Calculated properties

Within SevenNet-0 (machine-learned potential), Sr2PtZn (P21/m) is found to have a volume of 29 Å3/atom.
The (101) facet of V<sub>5</sub>W<sub>4</sub>Ru (P4/mmm, #123) (8.9 Å slab) was studied in r2SCAN, where its avg. NN distance r<sub>NN</sub> equals 2.550 Å, its vertical distance between the film's topmost and bottommost nuclei equals 7.983 Å and its closest atom–atom distance equals 2.395 Å.
Within HSEsol, the (11-20) surface of TlO3Cl (R3m) (8.9 Å film) is found to have a calculated E<sub>g</sub> (direct) of 5.444 eV.
The (11-20) facet of LiSrP (P6<sub>3</sub>/mmc, #194) (4.3 Å slab) was studied in HSE06, where its calculated electronic band gap equals 1.0 eV.
Within PBEsol+U, the (001) surface of VO (P4/nmm) (13.4 Å film) is found to have a magnetic moment of 0.8 μB per atom.
Molybdenum substituting for antimony in Sc<sub>2</sub>SbSe (Pnma, #62) (1 in every 8 substituted) was studied in PBEsol, where its near-Fermi-level density of states (DOS, window half-width ≈ 0.4 eV) equals 0.480 states/eV per atom.
Ta<sub>3</sub>WMo<sub>2</sub> (Cmmm, #65) was studied in EAM (force field), where its volume equals 17 Å3/atom.
BeHg<sub>3</sub>Te<sub>4</sub> (I-42m, #121) was studied in PBEsol, where its calculated highest occupied to lowest unoccupied eigenvalue gap equals 0.081 eV.
A neutral copper-site vacancy in a sheet of Cu<sub>2</sub>SnCl<sub>6</sub> (periodic cell with 36 atoms) was studied in PBEsol (remark: doubtful), where its vacuum work function equals 6.1 eV.
The (10-10) facet of CsVI<sub>3</sub> (P6<sub>3</sub>/mmc, #194) (13.8 Å slab) was studied in HSE06 (remark: not the ground state), where its magnetic moment equals 0.6 μB per atom.
MoCo2Ni (Fmmm) was studied in r2SCAN, where its calculated electronic band gap equals 0.0 eV.
TaNb<sub>3</sub>Ni<sub>12</sub> (Immm, #71) was studied in PBEsol, where its volume equals 12 Å3/atom.
Ni<sub>6</sub>BSi<sub>2</sub> (P31m, #157) was studied in optB88-vdW, where its near-Fermi-level density of states (DOS, window half-width ≈ 0.4 eV) equals 0.473 states/eV per atom.
A neutral Sc-on-Mg antisite (next to 10 Mg and 2 Sc) in Mg7Sc (I4/mmm) (72-atom cell) was studied in vdW-DF-cx, where its near-Fermi-level density of states (DOS, window half-width ≈ 0.4 eV) equals 0.589 states/eV per atom.
Nb<sub>7</sub>Ir<sub>6</sub> (R-3m, #166) was studied in r2SCAN, where its near-Fermi-level density of states (DOS, window half-width ≈ 0.4 eV) equals 0.808 states/eV per atom.
Ta<sub>4</sub>Nb<sub>4</sub>Cr<sub>12</sub>Co<sub>3</sub>Ni (C2/m, #12) was studied in PBEsol, where its average distance between Co and its 6 nearest neighbours equals 2.453 Å and its average distance between Ni and its 6 nearest neighbours equals 2.466 Å.
Na<sub>6</sub>LaLuAs<sub>4</sub> (C2/m, #12) was studied in LDA, where its calculated electronic band gap equals 0.8 eV.
FeCo<sub>2</sub>Pd<sub>2</sub> (P-1, #2) was studied in SOGGA, where its near-Fermi-level density of states (DOS, window half-width ≈ 0.4 eV) equals 1.003 states/eV per atom, its spin polarization P close to the Fermi level equals -57.72 % and its maximum spin magnetic moment on a single atom equals 2.752 μB.
The (110) facet of Sr<sub>2</sub>OTe (Cmcm, #63) (12.2 Å slab) was studied in HISS, where its EA equals 2.3 eV.
Within BLYP, a neutral titanium-site vacancy (site 3 of 3) in Ti<sub>4</sub>VO<sub>8</sub> (C2/m, #12) (26-atom simulation cell, with respect to the elemental phases) (remark: doubtful: it includes the strain energy of another functional's geometry) is found to have an E<sub>form</sub> of 3.0 eV.
Within HSE12, C substituting for N (next to 4 In) in In4GaN5 (I-4) (1 in 15) is found to have a calculated maximum gap around the Fermi energy of 0.658 eV, a calculated highest occupied to lowest unoccupied eigenvalue gap of 0.658 eV, a cell spin magnetic moment of 1 μB and a maximum spin magnetic moment on a single atom of 0.482 μB. When Ga0.2In0.8N (alloy, P63mc) is measured, the band gap is 0.98 eV (film, 10 K, photoluminescence).
A neutral niobium-site vacancy in Nb<sub>3</sub>Sb (Pm-3n, #223) (periodic cell with 32 atoms) was studied in r2SCAN, where its average outward displacement of the defect's nearest neighbors equals 0.006 Å and its max. displacement of host atoms equals 0.047 Å.
CsIO3 (Pmn21) was studied in SOGGA, where its G<sub>VRH</sub> equals 15.37 GPa, its polycrystalline Young's modulus (Hill) equals 37.89 GPa, its Poisson's ratio (Voigt–Reuss–Hill average) equals 0.233, its aggregate compressional wave velocity V<sub>P</sub> equals 2.888 km/s, its aggregate shear-wave velocity V<sub>S</sub> equals 1.704 km/s and its Debye temperature derived from elastic moduli equals 209.5 K.
Within r2SCAN, the (110) facet of VIr<sub>8</sub> (I4/mmm, #139) (11.4 Å slab) is found to have a surface formation energy of 3.0 J m-2.